| compound | space group | case | method | remark | result | measured |
|---|---|---|---|---|---|---|
| Al5PSb2As2 | Cm | - | GGA-PBEsol | - | average electron effective mass 0.34 mₑ | - |
| Ba2BiSbO6 | R-3 | - | r²SCAN | - | ΔEf -2.29 eV atom⁻¹ | - |
| epsilon-dititanium nitride | P4₂/mnm, No. 136 | In_Ti center, site fraction 1/16 | r²SCAN | - | electronic density of states near the Fermi level (within about 0.4 eV) 0.512 states/eV per atom | - |
| Gd₄RhIn | F-43m, No. 216 | Ge_In center, site fraction 1/4 | GGA-PBEsol | - | electronic density of states near the Fermi level (within about 0.4 eV) 1.533 states/eV per atom; spin polarization ratio near the Fermi energy -39.94 %; total spin magnetic moment of the cell 115.7 μ_B; maximum atom-resolved spin moment 7.160 μ_B | - |
| Rh₂Te | P31m, No. 157 | neutral V_Te center (site 1 of 2), periodic cell with 27 atoms | rev-vdW-DF2 | - | electronic density of states near the Fermi level (within about 0.4 eV) 1.101 states/eV per atom | - |
| InB3P2As2 | Amm2 | - | GGA-PBEsol | - | bulk modulus K 106 GPa | - |
| La₃Bi₂S | P-3m1, No. 164 | - | HSE | - | electronic density of states near the Fermi level (within about 0.2 eV) 0.314 states/eV per atom | - |
| Ge5Si | P21/m | (010) surface, 6.0 Å film, hydrogen-capped | HSE | - | calculated minimum direct energy gap 2.099 eV; E_surf with the bulk solid and H₂ molecules as reference states 0.249 J/m² | - |
| Nb₅Mo (010) | Cmmm, No. 65 | 6.8 Å thick film | PBEsol+DMFT | - | largest persistent d-electron local moment in the paramagnet 0.157 μ_B; largest instantaneous d-shell magnetic moment 1.778 μ_B; m*/m_band 1.119 | - |
| La₄PtNi₂Pd | Pmm2, No. 25 | - | HISS | - | electronic density of states near the Fermi level (within about 0.4 eV) 0.613 states/eV per atom; La₄PtPd₃–La₄PtNi₃ mixing energy (Pmm2 endmembers as reference) 8.719 meV/atom | - |
| Zr₂TaSe₆ | C2/m, No. 12 | - | r²SCAN+D3(BJ) | - | cell parameter a 16.53 Å; b 3.670 Å; cell length c 7.642 Å; crystallographic density Dx 6.243 g/cm3; average nearest-neighbor distance 2.632 Å; angle β between the conventional lattice vectors a and c 106.1 deg | - |
| CdZn₅S₃Se₃ | Cm, No. 8 | neutral S_Se center (site 3 of 3), periodic cell with 36 atoms | DD-r²SCANH | - | calculated max. energy gap near EF 3.053 eV; calculated ε(lowest unoccupied) − ε(highest occupied) 3.053 eV | - |
| Cs2ThI6 | Fm-3m | - | r²SCAN | doubtful | direction-averaged hole mass mh (harmonic mean) 1.077 mₑ | - |
| Ta₂VFe₃ | R-3m, No. 166 | neutral Ta_V center, 24-atom cell, chemical potentials of the pure elements | optPBE-vdW | doubtful: it includes the strain energy of another functional's geometry | formation energy E_f 0.50 eV | - |
| Ga₃Al₂PSb₄ | R3m, No. 160 | - | SevenNet-l3i5 (machine-learned potential) | without LO-TO splitting | maximum zone-center phonon frequency (no LO-TO splitting) 320 cm-1 | - |
| La₂PdZn (110) | P2₁/m, No. 11 | 10.6 Å thick film | r²SCAN | - | average nearest-neighbor distance 2.869 Å; height difference between the highest and lowest nuclei in the film 10.27 Å; shortest interatomic distance d_min 2.606 Å | - |
| double perovskite Ba₂LiOsO₆ | - | neutral V_Li center, 40-atom cell, chemical potentials of the pure elements | MACE-MPA-0 (machine-learned potential) | - | formation energy E_f 3.42 eV | - |
| Ta₂S₃ | - | slab model of the (110) surface, thickness ≈ 11 Å, Mo substituted for the outermost Ta | r²SCAN | - | electronic density of states near the Fermi level (within about 0.2 eV) 0.263 states/eV per atom; spin polarization ratio near the Fermi energy 10.10 %; maximum atom-resolved spin moment 0.634 μ_B | - |
| InGa₆P₇ | P1, No. 1 | neutral V_Ga center (site 2 of 3), 28-atom cell, chemical potentials of the pure elements | GGA-PBEsol | doubtful | formation energy E_f 4.21 eV | - |
| CdZnSSe | Pmn21 | - | HSE | - | calculated minimum direct energy gap 2.212 eV | Cd0.5Zn0.5S0.5Se0.5 (wurtzite, P63mc): band gap = 2.43 eV (film, 300 K, optical transmission) |
| Bi₂Sb₂SeTe₅ | Cm, No. 8 | S_Te center (site 3 of 5), site fraction 1/15 | rev-vdW-DF2 | - | calculated max. energy gap near EF 0.246 eV; calculated ε(lowest unoccupied) − ε(highest occupied) 0.246 eV | - |
| Y₂CoMnO₆ | P2₁/c, No. 14 | - | AM05 | - | electronic density of states near the Fermi level (within about 0.4 eV) 0.427 states/eV per atom; spin polarization ratio near the Fermi energy -74.69 %; maximum atom-resolved spin moment 2.762 μ_B | - |
| HgSbTeI (010) | Cm, No. 8 | 10.6 Å thick film | HSE | - | calculated bandgap energy 1.38 eV | - |
| Pd₃CuGa₂ (010) | Ibam, No. 72 | 6.6 Å thick film | r²SCAN | - | surface energy σ 1.15 J/m² | - |
| In₂Al₃BAs₆ | Cm, No. 8 | Ge_In center (site 2 of 2), site fraction 1/6 | r²SCAN | - | substitution energy 1.14 eV | - |
| CrSnO4 | I-4m2 | (100) surface, 7.6 Å film | HISS | - | maximum atom-resolved spin moment 1.838 μ_B | - |
| TiCoPtCu | Pmmm, No. 47 | Au_Pt center, site fraction 1/8 | r²SCAN-L | - | electronic density of states near the Fermi level (within about 0.4 eV) 0.600 states/eV per atom | - |
| TlGeF2Br | P21/m | sheet, 1 layer | HSE | - | ionisation energy 6.33 eV | - |
| YbNiC₂ | Amm2, No. 38 | - | GGA-PBEsol | doubtful | electronic density of states near the Fermi level (within about 0.2 eV) 2.635 states/eV per atom | - |
| L10 TaIr | - | Nb_Ta center, 6.25% Nb doping | r²SCAN | - | cell parameter a 2.869 Å; cell length c 3.846 Å; mean distance between the dopant and its 12 nearest neighbours 2.817 Å; relative change in volume per atom -0.007 % | - |
| Ti₃Pt₂PdZn₂Al (010) | Amm2, No. 38 | 6.4 Å thick film | r²SCAN | - | electronic density of states near the Fermi level (within about 0.2 eV) 0.986 states/eV per atom | - |
| Cu₃AgMo₂Te₈ | F222, No. 22 | - | r²SCAN+rVV10 | doubtful: the gap is so narrow that the bands may be inverted | direction-averaged hole mass mh (harmonic mean) 0.514 mₑ | - |